C6H6S6 in No. 14 (at 6 GPa) was studied in r2SCAN+D3(BJ), where its volume equals 10.8 Å³/atom. Experimentally, C6H6S6 (P21/c) at ambient pressure has a volume of 14.51 Å³/atom (293 K, diffraction).

Within r2SCAN, PdCu2Sn4 in R-3m is found to have a volume of 20.4 Å³/atom.

Within PBEsol, Mn3FeAl4 in No. 123 (-3% uniaxial strain along [001]) is found to have a volume of 12.1 Å³/atom.

Within PBEsol, Fe2PtPd3Ir2 in Pmmm is found to have a volume of 13.8 Å³/atom.

Within r2SCAN, Ti2TaCu6 in No. 191 is found to have a volume of 13.2 Å³/atom.

WTi2S2Se4 in P3m1 (-2% biaxial strain in the (0001) plane) was studied in rev-vdW-DF2, where its volume equals 20.5 Å³/atom.

ordered Ag2CdSiSe0.5S0.5Te3 in No. 1 was studied in r2SCAN, where its volume equals 29.5 Å³/atom.

Within rVV10, C2H6Hg2O6S2 in No. 15 (at 3 GPa) is found to have a volume of 11.4 Å³/atom.

Within HSE06, Pb5SnS3Te3 in No. 156 is found to have a volume of 29.9 Å³/atom.

Within r2SCAN, Ni3B2 in No. 71 is found to have a volume of 8.4 Å³/atom.

Within r2SCAN, Sr3Zn in No. 123 (+3% biaxial strain in the (001) plane) is found to have a volume of 43.2 Å³/atom.

Zr8Co3Cu in No. 21 was studied in EAM (force field), where its volume equals 18.1 Å³/atom.

Within PBEsol, Lu2NiIrAl4 in No. 38 (+3% biaxial strain in the (010) plane) is found to have a volume of 17.7 Å³/atom.

MoMnAs in No. 215 was studied in r2SCAN, where its volume equals 15.3 Å³/atom.

C3Ge3Si2 in No. 160 was studied in r2SCAN, where its volume equals 14.7 Å³/atom.

MoCo2Ti in No. 139 (at 10 GPa) was studied in PBEsol, where its volume equals 12.0 Å³/atom.

CaCoSb2 in No. 129 was studied in r2SCAN (remark: doubtful), where its volume equals 23.4 Å³/atom.

Within PET-OMat-S (machine-learned potential), TaWCo6 in Pmm2 (+1% biaxial strain in the (001) plane) is found to have a volume of 12.0 Å³/atom.

Ba4PtOI2 in No. 10 was studied in PBEsol, where its volume equals 33.3 Å³/atom.

alpha-B2O3 in P3121 was studied in LDA, where its volume equals 8.6 Å³/atom. As measured, it has a volume of 9.05 Å³/atom (diffraction).

W2Si in No. 162 (+1% biaxial strain in the (0001) plane) was studied in r2SCAN, where its volume equals 17.8 Å³/atom.

Within r2SCAN, ordered Hf2TiSi0.5Ge1.5 in No. 38 (-2.4% uniaxial strain along [100]) is found to have a volume of 17.5 Å³/atom.

YInN2 in No. 12 was studied in PBEsol, where its volume equals 13.5 Å³/atom.

ordered Hf0.25Zr0.75Sb0.5P0.5 in No. 156 (-0.5% biaxial strain in the (10-10) plane) was studied in r2SCAN, where its volume equals 21.0 Å³/atom.

Within r2SCAN, GeO2 (germanium dioxide) in No. 194 is found to have a volume of 20.8 Å³/atom. As measured, GeO2 (P42/mnm) has a volume of 9.22 Å³/atom (diffraction).

ordered Ga0.75Al0.25N in No. 156 (+1.6% uniaxial strain along [0001]) was studied in PET-MAD-S 1.6 (machine-learned potential), where its volume equals 11.2 Å³/atom.

ordered Mg0.5Zn0.5InSn in No. 72 was studied in r2SCAN, where its volume equals 24.6 Å³/atom.

CTe2 (carbon ditelluride) in No. 167 was studied in MACE-MPA-0+D3(BJ) (machine-learned potential) (remark: doubtful: it relaxed to a cell whose proportions differ from the given one's by over 8%), where its volume equals 34.0 Å³/atom.

In2Ga3Al2P7 in No. 160 was studied in r2SCAN, where its volume equals 21.8 Å³/atom.

NbNi4 in No. 166 was studied in BEEF-vdW, where its volume equals 12.7 Å³/atom.

Within PET-MAD-S 1.6+D3(BJ) (machine-learned potential), W3Se4STe in No. 8 (at 4 GPa) is found to have a volume of 19.4 Å³/atom.

Within PET-OMAD-S+D3(BJ) (machine-learned potential), Ba2ZnF6 in No. 139 (-2% biaxial strain in the (110) plane) is found to have a volume of 14.3 Å³/atom.